Calculated properties

DFT (PBEsol) predicts that AlBPSb (P3m1, No. 156) has an electron effective mass of 0.26 m_e.
PBE+D3(BJ) predicts that cristobalite-type boron phosphate (at 1.5 GPa) has an electron effective mass of 0.65 m_e.
DFT-LDA predicts that GaBP₂ (P3m1, No. 156) (+3.6% biaxial strain in the (0001) plane, other dimensions held) (remark: doubtful) has an electron effective mass of 0.34 m_e.
LAK predicts that rock-salt strontium sulphide has an electron effective mass of 0.44 m_e.
GFN1-xTB (tight binding) gives zinc-blende boron phosphide (at 12 GPa) an electron effective mass of 0.51 m_e. When BP (zincblende, F-43m) at ambient pressure is measured, the electron mass is 0.67 m_e (300 K).
mBJ predicts that YTaO₄ (yttrium tantalate) (I4₁/amd, No. 141) has an electron effective mass of 1.18 m_e.
DFT (PBEsol) gives ScAgS₂ (P3m1, No. 156) an electron effective mass of 0.82 m_e.
WC gives zinc-blende GaP (F-43m) an electron effective mass of 0.30 m_e. As measured, GaP (F-43m) has an electron mass of 0.35 m_e (298 K).
DFT (PBEsol) predicts that ordered Cd₀.₅Zn₀.₅S (P6₃mc, No. 186) (on the lattice of HgZnS2) has an electron effective mass of 0.14 m_e.
DFT (r2SCAN) predicts that ordered Sc₀.₅In₀.₅N (P4/nmm, No. 129) has an electron effective mass of 0.35 m_e.
DFT (PBEsol) predicts that InGaAl₂P₄ (P-42m, No. 111) has an electron effective mass of 0.19 m_e.
DFT (PBE) predicts that Sr₂ZnN₂ (I4/mmm, No. 139) (on the lattice of Ca2ZnN2) (remark: doubtful) has an electron effective mass of 1.10 m_e.
DFT (PBEsol) gives YGaN₂ (P-4m2, No. 115) (-3% biaxial strain in the (001) plane, other dimensions held) an electron effective mass of 0.24 m_e.
DFT (PBEsol) gives KNa₂CuO₂ (I4mm, No. 107) (at 4 GPa) an electron effective mass of 0.90 m_e.
DFT (PBEsol) predicts that InGa2P3 (I-4m2) (on the lattice of InGa2As3) has an electron effective mass of 0.03 m_e.
DFT (PBEsol) gives TiSi3C4 (P-4m2) (+1% biaxial strain in the (001) plane) an electron effective mass of 0.38 m_e.
DFT (PBE) gives ScAl₂N₃ (P3m1, No. 156) (+3% uniaxial strain along [0001]) an electron effective mass of 1.39 m_e.
vdW-DF-cx predicts that rock-salt lead(II) sulfide has an electron effective mass of 0.14 m_e. Experiment gives it an electron mass of 0.1 m_e.
DFT (PBE) predicts that antifluorite disodium oxide has an electron effective mass of 0.32 m_e.
PW91 gives ordered Mg₀.₅Zn₀.₅O (P4/mmm, No. 123) (+2.4% biaxial strain in the (001) plane) an electron effective mass of 0.22 m_e.
GLLB-SC gives α-lithium antimonide an electron effective mass of 0.30 m_e.
rSCAN gives K₄H₃Br (Pm-3m, No. 221) an electron effective mass of 0.55 m_e.
DFT (PBEsol) predicts that BN (F-43m) (+3% biaxial strain in the (110) plane) has an electron effective mass of 0.38 m_e.
DFT (PBEsol) gives MgGeO₃ (magnesium metagermanate) (R-3c, No. 167) an electron effective mass of 0.31 m_e.
optB86b-vdW gives Ga₂AlN₃ (I-4m2, No. 119) an electron effective mass of 0.21 m_e.
DFT (PBE) gives MgZnSe2 (P3m1) an electron effective mass of 0.14 m_e.
DFT-LDA gives CdTe (cadmium telluride) (+1.5% biaxial strain in the (001) plane, other dimensions held) an electron effective mass of 0.05 m_e. In the lab, unstrained CdTe (F-43m) shows an electron mass of 0.11 m_e (density-of-states).
WC predicts that CuAu-ordered InGaP2 (P-4m2) has an electron effective mass of 0.09 m_e. Measurements on InGaP2 (alloy, F-43m) find an electron mass of 0.092 m_e (film, optically detected cyclotron resonance).
DFT (r2SCAN) predicts that YCuO2 (R-3m) (on the lattice of LaCuO2) (remark: doubtful) has an electron effective mass of 0.80 m_e.
TPSS predicts that 3R-cuprous aluminate has an electron effective mass of 0.68 m_e.
GLLB-SC gives ordered Ga₀.₅Al₀.₅P (P-4m2, No. 115) (remark: doubtful) an electron effective mass of 0.35 m_e.
DFT (PBEsol) predicts that chalcopyrite LiGaTe2 (I-42d) (remark: doubtful) has an electron effective mass of 0.50 m_e.